Relaxed structures from a DFT study of K on Zn's site in ZnSe (F-43m)

They can include metastable forms and reference structures, such as a clean host or a free molecule. Learned potentials proposed many of the starting structures, and made any amorphous part.

A periodic cell (KSe27Zn26, charge -1), relaxed in r2SCAN:
54
Lattice="-8.4998 0 8.4998 0 8.4998 8.4998 -8.4998 8.4998 0" pbc="T T T"
Zn -5.646 2.857 2.852
Zn -8.471 5.64 2.905
Zn -11.348 8.53 2.907
Se -4.226 4.274 4.274
Se -7.063 7.095 4.264
Se -9.901 9.947 4.272
Zn -8.458 2.893 5.652
Zn -5.641 5.707 5.694
Zn -14.095 8.529 5.654
Zn -8.5 8.506 5.671
Zn -11.298 11.378 5.702
Se -7.053 4.269 7.097
Se -9.92 7.077 7.079
Se -4.208 7.1 7.114
Se -12.728 9.947 7.099
Se -7.075 9.92 7.097
Se -9.887 12.804 7.115
K -0.473 8.047 8.042
Zn -11.349 2.895 8.539
Zn -14.097 5.643 8.524
Zn -8.498 5.678 8.502
Zn -11.329 8.506 8.5
Zn -5.646 8.523 8.52
Zn -14.253 11.255 8.545
Zn -8.483 11.357 8.516
Zn -11.408 14.105 8.589
Se -15.707 9.823 9.794
Se -9.903 4.269 9.945
Se -12.737 7.096 9.937
Se -7.072 7.09 9.926
Se -9.903 9.92 9.925
Se -4.229 9.929 9.948
Se -12.83 12.664 9.921
Se -7.061 12.766 9.937
Se -10.186 15.31 10.255
Zn -14.265 8.559 11.235
Zn -16.955 11.257 11.248
Zn -11.338 11.344 11.346
Zn -14.156 14.163 11.345
Zn -11.307 5.707 11.358
Zn -8.479 8.522 11.352
Se -12.835 9.913 12.665
Se -15.581 12.667 12.673
Se -9.888 7.101 12.791
Se -7.051 9.928 12.769
Se -9.902 12.731 12.754
Se -12.749 15.589 12.753
Zn -11.41 8.574 14.09
Zn -16.914 14.109 14.095
Zn -14.155 11.344 14.161
Zn -11.345 14.146 14.153
Se -10.215 10.264 15.284
Se -15.257 15.322 15.323
Se -12.747 12.733 15.595

A periodic cell (KSe27Zn26, charge +1), relaxed in r2SCAN:
54
Lattice="-8.4998 0 8.4998 0 8.4998 8.4998 -8.4998 8.4998 0" pbc="T T T"
Zn -5.737 3.114 2.764
Zn -2.911 0.502 2.888
Zn -8.623 5.661 3.084
Se -4.261 4.386 4.242
Se -7.128 7.14 4.268
Se -9.917 10.069 4.368
Zn -5.603 0.496 5.59
Zn -5.661 11.257 5.645
Zn -2.787 3.114 5.716
Zn -5.714 5.73 5.694
Zn -8.539 8.527 5.705
Se -7.089 4.235 7.074
Se -9.931 7.051 7.071
Se -4.285 7.14 7.108
Se -7.136 9.96 7.117
Se -12.63 10.068 7.087
Se -9.855 13.039 7.149
Zn -13.919 5.664 8.374
Zn -5.81 2.725 8.506
Zn -8.507 5.641 8.493
Zn -11.295 8.527 8.465
Zn -5.723 8.527 8.514
Zn -8.509 11.459 8.492
K -8.512 15.782 8.495
Zn -3.106 5.663 8.608
Se -15.697 9.756 9.803
Se -7.165 13.041 9.836
Se -9.926 4.237 9.911
Se -12.731 7.138 9.873
Se -7.084 7.054 9.916
Se -9.881 9.958 9.867
Se -4.388 10.071 9.896
Se -12.845 12.56 9.905
Se -10.688 15.342 10.674
Zn -8.494 2.727 11.191
Zn -5.756 5.503 11.245
Zn -11.307 5.729 11.288
Zn -8.484 8.525 11.28
Zn -14.227 8.57 11.271
Zn -11.353 11.255 11.341
Se -7.098 10.066 12.614
Se -9.891 7.138 12.715
Se -12.758 9.839 12.742
Se -15.599 12.564 12.656
Se -12.757 15.354 12.739
Se -9.917 12.562 12.833
Zn -8.394 5.664 13.9
Zn -11.289 8.573 14.209
Zn -11.265 14.005 14.235
Zn -8.519 11.223 14.292
Se -14.835 15.344 14.818
Se -12.669 12.564 15.581
Se -9.819 9.756 15.68
Zn -11.205 11.227 16.975

A periodic cell (KSe27Zn26, net moment 1 μB), relaxed in r2SCAN:
54
Lattice="-8.4998 0 8.4998 0 8.4998 8.4998 -8.4998 8.4998 0" pbc="T T T"
Zn -5.693 2.989 2.802
Zn -2.923 0.249 2.919
Zn -8.562 5.638 3.007
Se -4.246 4.34 4.247
Se -7.1 7.13 4.259
Se -9.908 10.02 4.298
Zn -5.569 0.25 5.571
Zn -2.801 2.991 5.693
Zn -11.322 5.654 5.681
Zn -5.687 5.722 5.682
Zn -8.518 8.54 5.678
Zn -8.529 2.778 5.77
Se -7.084 4.262 7.081
Se -9.917 7.096 7.08
Se -4.263 7.129 7.096
Se -12.694 10.022 7.089
Se -7.098 9.961 7.096
Se -9.879 12.918 7.122
Zn -14.001 5.647 8.44
Zn -11.23 2.785 8.467
Zn -5.766 2.788 8.525
Zn -8.498 5.677 8.496
Zn -11.317 8.541 8.481
Zn -5.684 8.539 8.512
Zn -8.502 11.409 8.498
K -8.492 15.989 8.529
Zn -3.006 5.646 8.56
Se -15.654 9.851 9.845
Se -9.912 4.263 9.913
Se -12.736 7.131 9.901
Se -7.079 7.094 9.917
Se -9.902 9.963 9.903
Se -4.303 10.019 9.905
Se -12.836 12.654 9.929
Se -7.122 12.912 9.88
Se -10.45 15.282 10.453
Zn -8.466 2.793 11.235
Zn -11.308 5.724 11.308
Zn -5.68 5.655 11.32
Zn -8.482 8.54 11.314
Zn -14.207 8.591 11.289
Zn -11.353 11.325 11.352
Se -9.9 7.132 12.737
Se -7.088 10.019 12.695
Se -15.571 12.661 12.671
Se -12.748 9.884 12.753
Se -9.93 12.649 12.841
Se -12.749 15.58 12.752
Zn -8.437 5.656 14.003
Zn -14.149 11.326 14.149
Zn -11.287 8.591 14.211
Se -15.063 15.307 15.068
Se -12.666 12.655 15.574
Se -9.837 9.834 15.665

A periodic cell (KSe27Zn26, net moment 1 μB), relaxed in r2SCAN:
54
Lattice="-8.4998 0 8.4998 0 8.4998 8.4998 -8.4998 8.4998 0" pbc="T T T"
Zn -2.954 5.694 2.778
Zn -0.228 2.899 2.88
Zn -5.573 8.565 2.997
Se -4.316 4.247 4.218
Se -7.098 7.106 4.223
Se -10.011 9.903 4.267
Zn -0.221 5.567 5.543
Zn -8.52 8.522 5.643
Zn -2.972 2.801 5.664
Zn -5.688 5.702 5.656
Se -7.083 9.918 7.045
Se -10.001 12.691 7.048
Se -7.1 4.268 7.069
Se -9.946 7.101 7.068
Se -4.239 7.093 7.051
Se -12.911 9.868 7.089
Zn -5.614 14.007 8.405
Zn -5.629 2.997 8.526
Zn -8.516 5.689 8.481
Zn -2.779 5.757 8.49
Zn -11.389 8.513 8.467
Zn -5.659 8.506 8.464
Zn -8.516 11.331 8.451
K -16.022 8.403 8.635
Se -9.99 4.298 9.887
Se -12.886 7.109 9.85
Se -7.078 7.075 9.889
Se -9.942 9.905 9.869
Se -4.261 9.921 9.886
Se -12.639 12.826 9.895
Se -7.118 12.754 9.87
Se -9.892 15.604 9.886
Se -15.236 10.459 10.453
Zn -2.814 8.475 11.229
Zn -5.628 5.682 11.284
Zn -8.517 8.492 11.283
Zn -5.712 11.328 11.282
Zn -11.306 11.356 11.323
Zn -8.565 14.197 11.295
Se -9.984 7.074 12.667
Se -7.12 9.903 12.707
Se -15.546 12.729 12.716
Se -9.876 12.735 12.742
Se -12.671 15.571 12.663
Se -12.601 9.924 12.846
Zn -5.662 8.443 13.99
Zn -11.308 14.159 14.124
Zn -14.115 11.324 14.163
Zn -8.549 11.299 14.192
Zn -11.207 8.537 14.267
Se -15.323 15.077 15.06
Se -12.623 12.658 15.561
Se -9.764 9.844 15.659
Zn -11.24 11.224 16.947

A periodic cell (KSe27Zn26, charge -1), relaxed in r2SCAN with forces of up to 0.12 eV/Å left:
54
Lattice="-8.4998 0 8.4998 0 8.4998 8.4998 -8.4998 8.4998 0" pbc="T T T"
Se -4.257 4.27 4.222
Se -7.093 7.1 4.212
Se -9.945 9.918 4.212
Zn -2.844 2.85 5.641
Zn -5.674 5.703 5.642
Zn -8.506 8.533 5.635
Se -12.773 9.918 7.043
Se -9.932 12.766 7.049
Se -7.085 4.27 7.053
Se -9.919 7.097 7.062
Se -4.253 7.105 7.053
Se -7.087 9.935 7.058
Zn -5.607 2.924 8.452
Zn -8.499 5.684 8.488
Zn -2.831 5.708 8.46
Zn -11.344 8.534 8.476
Zn -5.667 8.519 8.478
Zn -8.512 11.369 8.469
K -16.475 8.563 8.955
Se -9.927 4.267 9.904
Se -12.77 7.103 9.889
Se -7.076 7.087 9.905
Se -9.923 9.936 9.897
Se -4.261 9.939 9.895
Se -12.682 12.817 9.871
Se -7.097 12.785 9.884
Se -10.072 15.468 10.019
Se -15.036 10.471 10.441
Zn -11.338 5.707 11.31
Zn -8.501 8.519 11.314
Zn -2.879 8.484 11.304
Zn -11.352 11.37 11.326
Zn -5.686 11.368 11.292
Zn -14.167 14.14 11.323
Zn -8.565 14.161 11.329
Zn -8.529 2.912 11.376
Zn -14.043 8.528 11.441
Se -9.926 7.107 12.732
Se -7.084 9.939 12.718
Se -12.747 15.574 12.72
Se -9.908 12.732 12.765
Se -15.617 12.813 12.801
Se -12.628 9.926 12.854
Zn -5.662 8.488 14.088
Zn -14.159 11.371 14.132
Zn -11.338 14.174 14.143
Zn -8.52 5.71 14.157
Zn -11.232 8.55 14.25
Zn -8.539 11.318 14.176
Se -15.427 15.449 15.389
Se -9.861 9.94 15.616
Se -12.71 12.726 15.574
Zn -11.297 11.315 16.945
Zn -14.143 14.152 16.924

A periodic cell (KSe27Zn26, charge -1), relaxed in r2SCAN with forces of up to 0.19 eV/Å left:
54
Lattice="-8.4998 0 8.4998 0 8.4998 8.4998 -8.4998 8.4998 0" pbc="T T T"
Zn -5.648 8.45 2.819
Se -4.239 4.219 4.226
Se -7.075 7.048 4.227
Se -9.912 9.888 4.217
Zn -5.661 5.652 5.643
Zn -2.861 8.445 5.605
Zn -8.493 8.482 5.632
Zn -11.319 11.306 5.644
Se -7.059 4.216 7.068
Se -4.236 7.041 7.067
Se -9.911 7.051 7.059
Se -12.739 9.887 7.056
Se -7.07 9.889 7.054
Se -9.907 12.723 7.057
K -8.683 0.477 8.375
Zn -8.491 5.645 8.476
Zn -11.331 8.482 8.483
Zn -5.648 8.487 8.471
Zn -8.493 11.32 8.477
Zn -14.097 11.35 8.497
Zn -11.31 14.14 8.505
Se -9.9 4.215 9.908
Se -12.741 7.046 9.892
Se -7.068 7.055 9.898
Se -9.907 9.889 9.901
Se -4.226 9.883 9.906
Se -12.704 12.747 9.903
Se -7.073 12.724 9.894
Se -10.007 15.466 9.987
Se -15.31 10.153 10.157
Zn -11.323 5.654 11.309
Zn -8.492 8.485 11.322
Zn -11.34 11.307 11.341
Zn -5.66 11.311 11.3
Zn -14.15 14.134 11.319
Zn -8.503 14.167 11.28
Zn -11.334 16.925 11.329
Zn -16.959 11.364 11.379
Se -9.899 7.043 12.735
Se -12.765 9.85 12.703
Se -7.055 9.886 12.734
Se -9.891 12.776 12.666
Se -12.747 15.549 12.744
Se -15.564 12.764 12.782
Zn -14.124 11.309 14.128
Zn -8.469 11.382 14.07
Zn -11.327 14.12 14.137
Zn -16.954 14.166 14.179
Zn -14.151 16.937 14.151
Se -10.366 10.362 15.099
Se -15.52 15.529 15.502
Se -12.813 12.795 15.574
Zn -11.405 11.398 16.987
Zn -14.208 14.187 16.957

A periodic cell (KSe27Zn26, charge -1), relaxed in r2SCAN with forces of up to 0.10 eV/Å left:
54
Lattice="-8.4998 0 8.4998 0 8.4998 8.4998 -8.4998 8.4998 0" pbc="T T T"
Zn -5.667 2.882 2.829
Zn -2.859 0.098 2.858
Zn -8.511 5.618 2.934
Se -4.249 4.296 4.247
Se -7.088 7.115 4.245
Se -9.905 9.979 4.245
Zn -5.642 0.099 5.639
Zn -8.538 2.823 5.735
Zn -2.833 2.883 5.664
Zn -5.682 5.712 5.673
Zn -8.512 8.542 5.657
Se -7.087 4.28 7.084
Se -9.924 7.113 7.074
Se -4.252 7.115 7.081
Se -7.081 9.95 7.08
Se -12.752 9.979 7.091
Se -9.915 12.803 7.082
Zn -11.264 2.826 8.458
Zn -5.727 2.839 8.534
Zn -14.064 5.625 8.478
Zn -2.937 5.628 8.504
Zn -8.5 5.708 8.499
Zn -11.341 8.543 8.486
Zn -5.66 8.541 8.509
Zn -8.502 11.376 8.496
K -8.483 16.298 8.553
Se -9.913 4.279 9.912
Se -12.753 7.115 9.909
Se -7.072 7.111 9.925
Se -15.577 9.954 9.921
Se -9.917 9.951 9.917
Se -4.247 9.976 9.905
Se -12.821 12.709 9.923
Se -7.083 12.801 9.91
Se -10.353 15.188 10.349
Zn -8.46 2.843 11.275
Zn -11.323 5.713 11.316
Zn -8.489 8.541 11.337
Zn -14.183 8.591 11.313
Zn -11.347 11.374 11.346
Zn -14.133 14.215 11.363
Se -9.916 7.115 12.747
Se -7.092 9.977 12.749
Se -15.572 12.715 12.683
Se -12.745 9.924 12.752
Se -9.921 12.702 12.828
Se -12.748 15.685 12.755
Zn -8.491 5.633 14.065
Zn -11.361 14.212 14.134
Zn -11.309 8.589 14.189
Zn -14.151 11.372 14.151
Se -15.18 15.223 15.173
Se -9.901 9.92 15.599
Se -12.672 12.704 15.574

A periodic cell (KSe64Zn63, charge -1), relaxed in r2SCAN:
128
Lattice="-11.333 0 11.333 0 11.333 11.333 -11.333 11.333 0" pbc="T T T"
Zn -11.331 8.436 2.905
Zn -14.222 11.33 2.908
Se -4.249 4.248 4.249
Se -7.085 7.083 4.247
Se -9.916 9.909 4.242
Se -12.754 12.752 4.246
Zn -0.018 5.605 5.604
Zn -11.348 11.32 5.644
Zn -5.736 11.318 5.597
Zn -8.523 14.145 5.631
Zn -5.667 5.67 5.666
Zn -8.509 8.505 5.662
Zn -14.162 14.162 5.665
Se -7.083 4.248 7.084
Se -9.917 7.078 7.079
Se -4.246 7.088 7.086
Se -12.762 9.902 7.07
Se -7.088 9.906 7.084
Se -15.586 12.748 7.08
Se -9.931 12.734 7.073
Se -12.759 15.581 7.088
Zn -11.326 2.901 8.439
Zn -19.76 11.331 8.445
Zn -8.507 5.665 8.503
Zn -11.347 8.489 8.489
Zn -5.652 8.515 8.512
Zn -14.176 11.32 8.489
Zn -8.508 11.332 8.493
Zn -17.001 14.162 8.505
Zn -11.336 14.16 8.493
Zn -5.679 14.161 8.48
Zn -14.152 17.024 8.514
Zn -8.505 16.985 8.479
Se -9.912 4.244 9.91
Se -12.762 7.065 9.903
Se -7.086 7.084 9.908
Se -15.596 9.901 9.903
Se -9.925 9.905 9.908
Se -4.218 9.919 9.925
Se -12.758 12.738 9.908
Se -7.085 12.737 9.914
Se -18.42 12.752 9.911
Se -15.579 15.581 9.908
Se -9.925 15.577 9.913
Se -12.74 18.449 9.926
K -0.424 10.94 10.922
Zn -14.226 2.902 11.336
Zn -11.347 5.645 11.318
Zn -5.731 5.603 11.316
Zn -19.763 8.439 11.332
Zn -14.176 8.49 11.318
Zn -8.507 8.494 11.331
Zn -17.021 11.319 11.317
Zn -11.341 11.326 11.325
Zn -5.652 11.332 11.333
Zn -14.173 14.16 11.33
Zn -8.504 14.162 11.325
Zn -11.334 17.014 11.332
Zn -5.676 16.992 11.339
Zn -19.908 14.094 11.362
Zn -14.24 19.76 11.409
Se -15.587 7.078 12.748
Se -9.93 7.069 12.736
Se -18.423 9.91 12.749
Se -12.757 9.905 12.74
Se -7.086 9.91 12.742
Se -21.326 12.686 12.674
Se -15.593 12.734 12.734
Se -9.923 12.739 12.743
Se -18.467 15.532 12.725
Se -12.752 15.577 12.74
Se -15.675 18.321 12.746
Se -12.756 4.244 12.752
Se -4.243 12.747 12.755
Se -7.091 15.57 12.754
Se -9.913 18.417 12.752
Se -13.034 20.959 13.091
Zn -8.521 5.634 14.145
Zn -19.916 11.365 14.082
Zn -22.637 14.096 14.091
Zn -17.034 14.145 14.143
Zn -14.163 5.666 14.158
Zn -17.004 8.505 14.155
Zn -11.334 8.494 14.158
Zn -14.173 11.332 14.157
Zn -8.503 11.326 14.163
Zn -11.34 14.162 14.162
Zn -5.664 14.16 14.161
Zn -14.185 16.985 14.162
Zn -8.505 17 14.16
Zn -17.013 19.813 14.163
Se -18.471 12.724 15.527
Se -21.274 15.534 15.534
Se -12.758 7.085 15.579
Se -15.582 9.907 15.577
Se -9.924 9.909 15.58
Se -12.752 12.737 15.58
Se -7.09 12.75 15.576
Se -15.609 15.552 15.557
Se -9.911 15.57 15.574
Se -12.766 18.349 15.618
Se -18.441 18.386 15.559
Se -15.645 21.23 15.619
Zn -14.154 8.516 17.013
Zn -11.332 11.332 17.013
Zn -5.673 11.338 16.995
Zn -14.184 14.161 16.987
Zn -8.504 14.16 17.001
Zn -17.018 16.978 16.981
Zn -11.326 16.991 16.992
Zn -19.837 19.813 16.987
Zn -14.183 19.813 16.982
Se -15.68 12.742 18.319
Se -21.255 18.324 18.326
Se -12.741 9.92 18.446
Se -9.909 12.746 18.421
Se -18.442 15.553 18.389
Se -12.762 15.613 18.352
Se -15.6 18.391 18.399
Se -18.382 21.231 18.356
Zn -14.246 11.4 19.752
Zn -14.182 16.974 19.817
Zn -22.591 19.765 19.761
Zn -17.017 19.813 19.815
Se -13.057 13.103 20.94
Se -20.919 20.971 20.974
Se -15.648 15.614 21.236
Se -18.383 18.351 21.232

A periodic cell (KSe64Zn63, charge +1), relaxed in r2SCAN:
128
Lattice="-11.333 0 11.333 0 11.333 11.333 -11.333 11.333 0" pbc="T T T"
Zn -5.688 2.926 2.832
Zn -8.521 5.777 2.812
Zn -2.97 0.197 2.968
Zn -11.396 8.477 2.99
Se -7.088 7.147 4.245
Se -4.254 4.315 4.252
Se -9.93 9.962 4.253
Se -12.752 12.833 4.286
Zn -8.499 2.924 5.645
Zn -5.665 0.129 5.664
Zn -2.834 2.927 5.685
Zn -11.317 5.643 5.724
Zn -5.667 5.74 5.665
Zn -14.168 8.515 5.707
Zn -8.513 8.55 5.669
Zn -11.347 11.379 5.671
Se -7.079 4.314 7.078
Se -9.92 7.117 7.087
Se -4.246 7.146 7.087
Se -7.092 9.949 7.091
Se -12.757 9.952 7.087
Se -15.573 12.814 7.091
Se -9.925 12.787 7.09
Se -12.753 15.652 7.112
Zn -8.363 0.193 8.362
Zn -5.646 2.925 8.498
Zn -14.154 5.673 8.509
Zn -8.509 5.708 8.507
Zn -2.813 5.778 8.52
Zn -16.958 8.515 8.497
Zn -11.337 8.532 8.503
Zn -5.671 8.55 8.51
Zn -14.162 11.38 8.503
Zn -8.507 11.375 8.504
Zn -11.333 14.218 8.502
Zn -11.37 2.837 8.552
Se -9.913 4.272 9.912
Se -12.749 7.105 9.915
Se -7.088 7.117 9.919
Se -9.919 9.949 9.918
Se -15.578 9.952 9.908
Se -4.254 9.962 9.928
Se -18.378 12.832 9.912
Se -12.748 12.792 9.918
Se -7.092 12.787 9.924
Se -9.924 15.642 9.923
Se -15.553 15.651 9.913
Se -12.722 18.562 9.945
Zn -14.113 2.841 11.294
Zn -16.943 5.648 11.346
Zn -5.726 5.644 11.316
Zn -11.333 5.683 11.332
Zn -19.681 8.483 11.271
Zn -14.162 8.532 11.328
Zn -8.505 8.532 11.335
Zn -16.994 11.378 11.318
Zn -11.333 11.374 11.332
Zn -5.673 11.379 11.344
Zn -14.163 14.217 11.334
Zn -8.504 14.218 11.331
Zn -11.335 17.08 11.332
K -11.337 21.782 11.337
Zn -8.553 2.839 11.368
Zn -2.991 8.481 11.394
Se -15.578 7.118 12.744
Se -9.916 7.105 12.749
Se -12.747 9.949 12.746
Se -18.412 9.962 12.736
Se -21.266 12.759 12.732
Se -15.575 12.786 12.741
Se -9.918 12.792 12.747
Se -12.743 15.641 12.743
Se -9.945 18.56 12.721
Se -12.752 4.273 12.752
Se -7.088 9.952 12.756
Se -4.288 12.833 12.75
Se -18.435 15.574 12.751
Se -7.112 15.653 12.751
Se -15.686 18.344 12.784
Se -13.265 20.965 13.265
Zn -11.295 2.841 14.112
Zn -19.861 11.428 14.137
Zn -14.158 5.709 14.156
Zn -8.511 5.674 14.153
Zn -16.996 8.549 14.153
Zn -11.33 8.532 14.16
Zn -5.709 8.515 14.166
Zn -14.161 11.374 14.159
Zn -8.504 11.38 14.16
Zn -17.015 14.173 14.167
Zn -11.335 14.217 14.162
Zn -14.189 17 14.188
Se -12.746 7.118 15.577
Se -15.575 9.949 15.574
Se -9.908 9.952 15.577
Se -18.409 12.75 15.591
Se -12.742 12.786 15.574
Se -7.092 12.814 15.572
Se -21.247 15.576 15.565
Se -15.594 15.568 15.593
Se -9.913 15.65 15.552
Se -18.42 18.403 15.578
Se -12.785 18.342 15.686
Se -15.662 21.247 15.66
Zn -11.348 5.647 16.941
Zn -14.155 8.549 16.995
Zn -8.498 8.515 16.956
Zn -17 11.344 16.999
Zn -11.32 11.378 16.992
Zn -19.832 14.174 16.984
Zn -14.168 14.172 17.013
Zn -17 16.997 16.999
Se -21.215 18.347 18.314
Se -18.334 21.247 18.333
Se -12.737 9.962 18.411
Se -15.591 12.751 18.408
Se -9.912 12.83 18.377
Se -18.406 15.57 18.406
Se -12.751 15.574 18.433
Se -15.578 18.404 18.42
Zn -11.271 8.483 19.678
Zn -16.986 14.173 19.831
Zn -19.812 17.001 19.81
Zn -14.138 11.428 19.859
Se -20.74 20.974 20.739
Se -15.566 15.576 21.246
Se -18.317 18.348 21.213
Se -12.733 12.758 21.266

A periodic cell (KSe64Zn63, net moment 1 μB), relaxed in r2SCAN:
128
Lattice="-11.333 0 11.333 0 11.333 11.333 -11.333 11.333 0" pbc="T T T"
Zn -5.606 5.617 0.017
Zn -5.685 2.885 2.835
Zn -8.517 5.744 2.819
Zn -2.959 0.137 2.959
Zn -11.387 8.442 2.987
Se -7.086 7.123 4.249
Se -9.93 9.937 4.25
Se -4.255 4.282 4.256
Se -12.755 12.797 4.278
Zn -8.497 2.883 5.649
Zn -0.016 5.62 5.609
Zn -5.667 0.068 5.667
Zn -2.835 2.885 5.685
Zn -11.318 5.615 5.731
Zn -5.667 5.707 5.667
Zn -14.176 8.487 5.698
Zn -8.514 8.527 5.671
Zn -11.351 11.347 5.67
Zn -5.666 11.329 5.669
Zn -8.502 14.156 5.655
Se -7.077 4.282 7.078
Se -9.916 7.09 7.089
Se -4.248 7.123 7.086
Se -12.757 9.919 7.087
Se -7.093 9.929 7.093
Se -15.577 12.781 7.089
Se -9.93 12.762 7.088
Se -12.758 15.621 7.109
Zn -8.374 0.137 8.376
Zn -5.648 2.884 8.498
Zn -14.156 5.646 8.512
Zn -8.51 5.674 8.509
Zn -2.818 5.744 8.517
Zn -16.973 8.488 8.493
Zn -11.337 8.502 8.505
Zn -5.672 8.527 8.513
Zn -14.168 11.345 8.499
Zn -8.508 11.355 8.508
Zn -11.337 14.19 8.505
Zn -5.654 14.155 8.503
Se -9.915 4.248 9.915
Se -12.749 7.079 9.918
Se -7.089 7.09 9.916
Se -15.581 9.919 9.91
Se -9.919 9.921 9.919
Se -4.251 9.937 9.93
Se -18.387 12.797 9.912
Se -12.751 12.762 9.917
Se -7.088 12.762 9.93
Se -15.56 15.621 9.911
Se -9.925 15.613 9.926
Se -12.73 18.519 9.941
Zn -5.728 5.617 11.319
Zn -11.333 5.655 11.334
Zn -19.688 8.447 11.284
Zn -14.162 8.502 11.329
Zn -8.505 8.502 11.337
Zn -16.997 11.347 11.317
Zn -11.333 11.343 11.334
Zn -14.163 14.19 11.33
Zn -8.505 14.19 11.337
Zn -11.334 17.05 11.334
Zn -2.984 8.445 11.385
Zn -5.671 11.346 11.351
Zn -19.881 14.147 11.366
K -11.328 21.834 11.352
Se -9.917 7.079 12.749
Se -18.417 9.938 12.739
Se -12.748 9.922 12.748
Se -21.258 12.755 12.743
Se -15.579 12.763 12.739
Se -12.742 15.612 12.743
Se -9.941 18.518 12.731
Se -12.752 4.248 12.752
Se -15.578 7.091 12.751
Se -7.086 9.919 12.758
Se -9.916 12.762 12.751
Se -4.278 12.796 12.756
Se -18.439 15.553 12.751
Se -7.108 15.621 12.758
Se -15.679 18.321 12.777
Se -13.244 20.92 13.244
Zn -19.86 11.406 14.141
Zn -22.634 14.149 14.12
Zn -8.511 5.649 14.157
Zn -14.157 5.675 14.157
Zn -16.996 8.527 14.154
Zn -11.329 8.502 14.162
Zn -5.697 8.488 14.176
Zn -8.499 11.345 14.168
Zn -14.159 11.355 14.16
Zn -17.014 14.155 14.166
Zn -11.33 14.189 14.163
Zn -14.184 16.974 14.184
Se -12.75 7.091 15.579
Se -15.574 9.93 15.575
Se -9.909 9.919 15.581
Se -18.41 12.734 15.592
Se -12.738 12.762 15.58
Se -7.088 12.78 15.578
Se -21.25 15.554 15.564
Se -15.59 15.551 15.593
Se -9.909 15.62 15.561
Se -18.421 18.383 15.581
Se -12.776 18.319 15.683
Se -15.65 21.228 15.651
Zn -14.154 8.527 16.995
Zn -8.493 8.488 16.974
Zn -11.317 11.346 16.997
Zn -14.165 14.155 17.016
Zn -17 16.977 17.001
Se -21.227 18.325 18.325
Se -12.738 9.937 18.417
Se -15.589 12.733 18.414
Se -9.91 12.795 18.388
Se -12.748 15.549 18.443
Se -18.41 15.553 18.412
Se -15.579 18.381 18.424
Se -18.35 21.23 18.352
Zn -11.284 8.449 19.691
Zn -19.818 16.978 19.818
Zn -14.138 11.403 19.862
Zn -11.365 14.139 19.885
Se -20.766 20.932 20.767
Se -18.322 18.323 21.228
Se -12.736 12.744 21.265
Se -15.56 15.551 21.253
Zn -14.116 14.142 22.634

A periodic cell (KSe64Zn63, charge -1), relaxed in r2SCAN:
128
Lattice="-11.333 0 11.333 0 11.333 11.333 -11.333 11.333 0" pbc="T T T"
Zn -5.64 5.643 0.019
Zn -2.83 5.664 2.835
Zn -5.678 8.505 2.831
Zn -0.009 2.924 2.923
Se -7.087 7.078 4.248
Se -9.92 9.914 4.235
Se -12.76 12.745 4.242
Se -4.252 4.245 4.25
Zn -11.315 5.644 5.692
Zn -5.668 5.664 5.666
Zn -0.01 5.689 5.699
Zn -14.161 8.49 5.676
Zn -8.504 8.505 5.657
Zn -2.834 8.498 5.664
Zn -16.994 11.338 5.67
Zn -11.329 11.338 5.654
Zn -5.61 11.323 5.724
Zn -14.166 14.161 5.664
Se -7.084 4.245 7.082
Se -9.905 7.085 7.089
Se -4.254 7.076 7.08
Se -12.743 9.917 7.086
Se -7.084 9.908 7.087
Se -9.912 12.749 7.082
Se -15.579 12.752 7.088
Se -12.757 15.575 7.086
Zn -14.156 5.658 8.511
Zn -8.498 5.664 8.505
Zn -16.991 8.49 8.504
Zn -11.331 8.498 8.503
Zn -5.669 8.499 8.5
Zn -14.166 11.332 8.501
Zn -8.497 11.333 8.5
Zn -17.003 14.161 8.501
Zn -11.332 14.167 8.498
Zn -5.652 14.162 8.512
Zn -14.169 16.991 8.497
Zn -11.335 19.781 8.452
Se -9.912 4.243 9.912
Se -12.738 7.078 9.928
Se -7.08 7.082 9.914
Se -15.581 9.917 9.924
Se -9.911 9.912 9.922
Se -4.253 9.902 9.912
Se -18.426 12.745 9.908
Se -12.746 12.746 9.92
Se -7.078 12.741 9.922
Se -15.58 15.575 9.909
Se -9.915 15.578 9.919
Se -12.761 18.404 9.907
Zn -8.409 2.925 11.327
Zn -11.32 5.65 11.346
Zn -5.632 5.692 11.324
Zn -14.164 8.498 11.336
Zn -8.494 8.492 11.339
Zn -17.013 11.337 11.337
Zn -11.331 11.33 11.335
Zn -5.653 11.323 11.339
Zn -14.168 14.167 11.334
Zn -8.498 14.162 11.332
Zn -11.335 17.007 11.33
Zn -14.212 19.786 11.335
K -22.323 11.361 11.654
Se -18.434 9.915 12.749
Se -9.919 18.421 12.747
Se -12.756 4.243 12.755
Se -15.579 7.085 12.761
Se -9.905 7.071 12.761
Se -12.744 9.912 12.755
Se -7.078 9.907 12.757
Se -15.584 12.749 12.754
Se -9.913 12.742 12.753
Se -4.248 12.746 12.756
Se -12.747 15.578 12.751
Se -7.084 15.574 12.756
Se -18.326 15.657 12.758
Se -15.597 18.385 12.771
Se -12.973 21.04 12.933
Se -20.804 13.215 13.196
Zn -11.327 8.491 14.172
Zn -14.166 11.333 14.17
Zn -8.495 11.325 14.172
Zn -16.993 14.174 14.182
Zn -11.334 14.162 14.168
Zn -5.665 14.158 14.164
Zn -19.816 16.986 14.183
Zn -14.159 16.994 14.182
Zn -8.509 17.002 14.158
Zn -16.994 19.825 14.179
Zn -11.383 19.785 14.199
Zn -14.215 22.631 14.2
Zn -19.738 11.36 14.266
Se -12.752 7.081 15.586
Se -15.58 9.908 15.583
Se -9.909 9.906 15.588
Se -12.744 12.741 15.589
Se -7.081 12.746 15.585
Se -15.565 15.576 15.603
Se -9.911 15.574 15.582
Se -18.403 18.409 15.596
Se -12.748 18.362 15.642
Se -15.614 21.233 15.631
Se -18.315 12.754 15.686
Se -21.242 15.655 15.671
Zn -11.328 11.322 17.014
Zn -19.818 14.176 17.005
Zn -14.154 14.162 17.015
Zn -8.503 14.157 17.002
Zn -16.986 16.996 17.012
Zn -19.82 19.825 17.005
Se -12.755 9.901 18.413
Se -15.558 12.747 18.442
Se -9.911 12.745 18.419
Se -18.396 15.577 18.433
Se -12.741 15.587 18.418
Se -21.229 18.382 18.4
Se -15.568 18.405 18.431
Se -18.365 21.233 18.383
Zn -11.369 14.149 19.84
Zn -19.817 16.993 19.839
Zn -19.797 22.632 19.783
Zn -14.146 11.342 19.854
Se -21.055 21.026 21.014
Se -12.813 12.806 21.188
Se -15.581 15.586 21.259
Se -18.356 18.361 21.251
Zn -14.161 14.148 22.631
Zn -19.796 19.785 22.618
